{"formula": "CrNbN2", "sg": "P4/mmm", "case": "+1.6% axial strain along [001] at fixed cross-section", "xc": "GGA-PBEsol", "mean density of states in a window of roughly ±0.2 eV centred on EF [states/eV per atom]": 0.465, "⟨vF⟩ [10⁵ m/s]": 5.858, "degree of spin polarisation around EF [%]": 6.83, "max. atomic spin moment ms [μB]": 2.180, "E(ε) − E(0) [meV atom⁻¹]": 5.082, "axial stress under uniaxial loading (tensile positive) [GPa]": 9.966}
{"formula": "CdAg2Ge", "sg": "Fm-3m", "xc": "SevenNet-l3i5 (machine-learned potential)", "remark": "without LO-TO splitting", "highest optical phonon frequency at Γ [cm⁻¹]": 123}
{"formula": "La2CuTiS6", "sg": "Fm-3m", "xc": "GGA-PBE", "remark": "doubtful: it includes the strain energy of another functional's geometry", "ΔHf [eV/atom]": -1.3}
{"formula": "AgCd2CCl", "sg": "Imma", "case": "chemically ordered, Ima2", "xc": "PET-OMAD-S (machine-learned potential)", "polycrystalline transverse sound velocity [km s⁻¹]": 1.948, "Debye temperature from elastic constants [K]": 249.7}
{"formula": "W2MoReSe8", "sg": "P3m1", "case": "at 8 GPa", "xc": "GGA-PBE", "mean density of states in a window of roughly ±0.4 eV centred on EF [states/eV per atom]": 0.237, "max. atomic spin moment ms [μB]": 0.000}
{"formula": "Cs4TiSnCl12", "sg": "P4/mmm", "case": "at 0.5 GPa", "xc": "GGA-PBEsol", "effective mass of electrons [m₀]": 2.98}
{"formula": "ordered In0.5Ga0.5As", "sg": "P3m1", "case": "ε_biax = -0.5% in the (0001) plane", "expt.": "In0.5Ga0.5As (alloy, F-43m): band gap = 0.72 eV (polycrystal, 300 K, direct, n = 5e16 to 2.5e18 cm-3, photoconductivity)", "xc": "GGA-PBE", "calculated bandgap energy [eV]": 0.0}
{"formula": "BaPI", "sg": "Cc", "case": "ε_biax = +2.4% in the (010) plane", "xc": "PET-OMat-S (machine-learned potential)", "remark": "without LO-TO splitting", "highest optical phonon frequency at Γ [cm⁻¹]": 172}
{"formula": "alpha-cesium chloride", "case": "ε_biax = +1.5% in the (001) plane", "expt.": "unstrained CsCl (Pm-3m): volume = 35.04 Å³/atom (diffraction)", "xc": "GGA-PBEsol", "volume [Å^3/atom]": 35}
{"formula": "GeSi5", "sg": "I-4m2", "case": "at 2 GPa", "xc": "TPSS", "volume [Å^3/atom]": 20}
{"formula": "K2PtC2", "sg": "P-3m1", "expt.": "a = 5.094, c = 5.227 Å (4 K, neutron powder diffraction)", "xc": "GGA-PBE", "density ρ [g/cm^3]": 4.013, "mean nearest-neighbour (NN) spacing [Å]": 2.129, "unit-cell edge length a [Å]": 5.216, "c [Å]": 5.221, "mean K-site bond distance (CN = 9) [Å]": 3.304}
{"formula": "VNbSe4", "sg": "P-6m2", "case": "(0001) biaxial strain, ε∥ = +1.6%, ε⊥ = 0", "xc": "vdW-DF-cx", "mean density of states in a window of roughly ±0.2 eV centred on EF [states/eV per atom]": 0.594, "degree of spin polarisation around EF [%]": -10.09, "max. atomic spin moment ms [μB]": 0.921}
{"formula": "iron selenide", "sg": "P6_3mc", "xc": "RPBE", "remark": "not the ground state", "magnetic moment per atom [μB/atom]": 1.8}
{"formula": "SnCSi2O8", "sg": "C2", "case": "(001) biaxial strain, ε∥ = -2.25%, ε⊥ = 0", "xc": "GGA-PBEsol", "hole conductivity effective mass (directional harmonic mean) [m₀]": 3.265}
{"formula": "gold diantimonide", "sg": "Fm-3m", "expt.": "a = 6.656 Å (diffraction)", "xc": "GGA-PBEsol", "mean nearest-neighbour (NN) spacing [Å]": 2.932, "unit-cell edge length a [Å]": 6.772, "mean Sb-site bond distance (CN = 4) [Å]": 2.932}
{"formula": "Ba4PbHf5O15", "sg": "P4/mmm", "case": "on the lattice of Ba4PbTi5O15", "xc": "r²SCAN", "effective mass of electrons [m₀]": 0.47}
{"formula": "B2 LuAu", "sg": "Pm-3m", "case": "ε_biax = -3% in the (111) plane", "expt.": "unstrained LuAu (CsCl type, Pm-3m): band gap = 0 eV (a metal, no gap)", "xc": "SCAN", "calculated bandgap energy [eV]": 0.0}
{"formula": "Pt3RhAl4", "sg": "R3", "xc": "GGA-PBEsol", "density ρ [g/cm^3]": 11.61, "mean nearest-neighbour (NN) spacing [Å]": 2.551, "unit-cell edge length a [Å]": 6.857, "c [Å]": 8.394, "mean Rh-site bond distance (CN = 7) [Å]": 2.582}
{"formula": "Ni4SnBi12", "sg": "Im-3", "xc": "GGA-PBE", "volume [Å^3/atom]": 27}
{"formula": "LuGaAl2O6", "sg": "R3", "xc": "PBE+D3", "hole conductivity effective mass (directional harmonic mean) [m₀]": 3.073}
{"formula": "B5AsSb4", "sg": "R3m", "xc": "PET-OMAD-S (machine-learned potential)", "volume [Å^3/atom]": 17}
{"formula": "PdCo2", "sg": "Immm", "xc": "PET-OMat-S (machine-learned potential)", "ΔHf [eV/atom]": 0.1}
{"formula": "ordered Ga0.4Al0.6Sb", "sg": "Cm", "case": "ε_biax = -1.5% in the (001) plane", "xc": "HSE06@PBE", "calculated Eg^dir [eV]": 1.285}
{"formula": "KTlCl2", "sg": "P-3m1", "xc": "GGA-PBE", "elastic modulus C13 [GPa]": 12.74, "elastic modulus C33 [GPa]": 34.47, "elastic modulus C44 [GPa]": 9.54}
{"formula": "Nb2CAs MAX phase", "sg": "P63/mmc", "expt.": "band gap = 0 eV (a metal, no gap)", "xc": "AM05", "calculated bandgap energy [eV]": 0.0}
{"formula": "CsW2S6", "sg": "Fd-3m", "xc": "PET-OMAD-S (machine-learned potential)", "volume [Å^3/atom]": 27}
{"formula": "GeSi3O8", "sg": "P3", "case": "-0.5% biaxial strain in the (0001) plane", "xc": "GGA-PBE", "hole conductivity effective mass (directional harmonic mean) [m₀]": 1.937, "E(ε) − E(0) [meV atom⁻¹]": 0.261, "average of the two in-plane principal stresses (tension taken as positive) [GPa]": -0.354}
{"formula": "K2OsMoO6", "sg": "P4/mmm", "xc": "GGA-PBE", "density ρ [g/cm^3]": 6.288, "mean nearest-neighbour (NN) spacing [Å]": 2.113, "unit-cell edge length a [Å]": 3.935, "c [Å]": 7.853, "mean Os-site bond distance (CN = 6) [Å]": 1.981}
{"formula": "NaLi3H4", "sg": "Pmmm", "case": "-0.75% biaxial strain in the (100) plane", "xc": "GGA-PBEsol", "effective mass of electrons [m₀]": 0.35}
{"formula": "ordered Hf0.5Zr0.5GeO4", "sg": "I-4", "case": "[110] axis strained uniaxially by -0.5%", "xc": "GGA-PBE", "volume [Å^3/atom]": 11}
{"formula": "calcium hydride chloride", "sg": "P4/nmm", "case": "in the SrHCl lattice", "xc": "GGA-PBE", "total (electronic + ionic) dielectric constant": 39}
{"formula": "ordered BiInSe0.5Te2.5", "case": "2D form", "xc": "PBE0@PBE", "calculated bandgap energy [eV]": 1.8}